Calculations on the (010) facet of Al4As3F3 (Cm, No. 8) (t_film = 7.9 Å) with PBE yield an electron affinity (EA) of 3.79 eV. With r²SCAN, we obtain for the (11-20) facet of GaAl2P3 (P3m1, No. 156) (t_film = 7.7 Å) an electron affinity (EA) of 4.20 eV. With r2SCAN+rVV10, we obtain for an atomically thin sheet of ordered W0.5Mo0.5S2 (Cm, No. 8) (1-layer) an electron affinity (EA) of 4.10 eV. Calculations on a sheet of Ge2SSe (P21/m) (1 layer) with LDA yield an electron affinity (EA) of 3.60 eV. Calculations on an atomically thin sheet of W3S5Se with HSE06 (remark: doubtful) yield an electron affinity (EA) of 3.40 eV. In experiments on Nb2O5 (phase not stated), the electron affinity is 4.33 eV. Calculations on the (010) facet of niobium pentoxide (Pmmn, No. 59) (t_film = 19.3 Å) with PBEsol yield an electron affinity (EA) of 4.61 eV. When CsI (Pm-3m) is measured, the electron affinity is 0.1 eV. With PBEsol, we obtain for the (110) facet of B1 cesium iodide (t_film = 16.7 Å) an electron affinity (EA) of 1.64 eV. When SiO2 (amorphous) is measured, the electron affinity is 0.9 eV (300 K, approximate). With PBE, we obtain for the (0001) facet of alpha-quartz silica (t_film = 9.1 Å) an electron affinity (EA) of 4.55 eV. With LDA, we obtain for the (11-20) facet of Ga2NAs (P3m1, No. 156) (t_film = 3.6 Å) an electron affinity (EA) of 3.41 eV. Calculations on an atomically thin sheet of AlGaPBr with HSEsol yield an electron affinity (EA) of 4.83 eV. Measurements on CdSe (wurtzite, P63mc) find an electron affinity of 4.95 eV (300 K). Calculations on the (10-10) facet of cadmoselite (cadmium selenide) (t_film = 11.2 Å) with PBEsol+D3(BJ) yield an electron affinity (EA) of 4.54 eV. Experimentally, GeSe (Pnma) has an electron affinity of 4.27 eV (ionisation energy less the band gap). Calculations on a sheet of alpha-GeSe (Pnma) (4 layers) with HSE06@PBE yield an electron affinity (EA) of 3.51 eV. When Al2O3 (amorphous) is measured, the electron affinity is 3 eV. Calculations on the (100) facet of theta-alumina (t_film = 17.4 Å) with revPBE yield an electron affinity (EA) of 2.37 eV. With PBE+D3(BJ), we obtain for an atomically thin sheet of LiBiCl2Br2 (Cmmm, No. 65) (1-layer) an electron affinity (EA) of 3.66 eV. With HSE06, we obtain for a neutral S-on-Zr antisite in a sheet of zirconium disulfide (36-atom simulation cell, biaxially strained in-plane by -0.75%) (remark: doubtful) an electron affinity (EA) of 4.98 eV. Calculations on the (001) facet of K2Au2GeSe4 (Fddd, No. 70) (t_film = 11.8 Å) with HSE06@PBE yield an electron affinity (EA) of 3.21 eV. In the lab, HgTe (F-43m) shows an electron affinity of 5.5 eV. Calculations on the (110) facet of mercury telluride (F-43m, No. 216) (t_film = 11.5 Å) with PBEsol yield an electron affinity (EA) of 4.46 eV. With revPBE, we obtain for the (001) facet of magnesium metasilicate (C2/m, No. 12) (t_film = 11.0 Å) an electron affinity (EA) of 3.05 eV. Calculations on the (11-20) surface of KBiS2 (R-3m) (10.4 Å film) with PBEsol+D3(BJ) yield an electron affinity (EA) of 3.21 eV. With PBE, we obtain for the (100) surface of YTaO4 (I-4m2) (6.0 Å film) an electron affinity (EA) of 3.87 eV. With SCAN, we obtain for the (001) facet of α-cristobalite germanium dioxide (t_film = 5.5 Å) an electron affinity (EA) of 6.21 eV. Experiment gives PbTe (Fm-3m) an electron affinity of 4.6 eV (photoemission). With RPBE, we obtain for the (001) facet of rock-salt lead telluride (Fm-3m, No. 225) (t_film = 16.4 Å) an electron affinity (EA) of 3.56 eV. Calculations on the (010) facet of ordered In0.4Ga0.2Al0.4As (Cm, No. 8) (t_film = 4.1 Å) with HSE06@PBE yield an electron affinity (EA) of 3.38 eV. With r²SCAN, we obtain for the (11-20) surface of AgAlS2 (P3m1) (15.7 Å film) an electron affinity (EA) of 4.01 eV.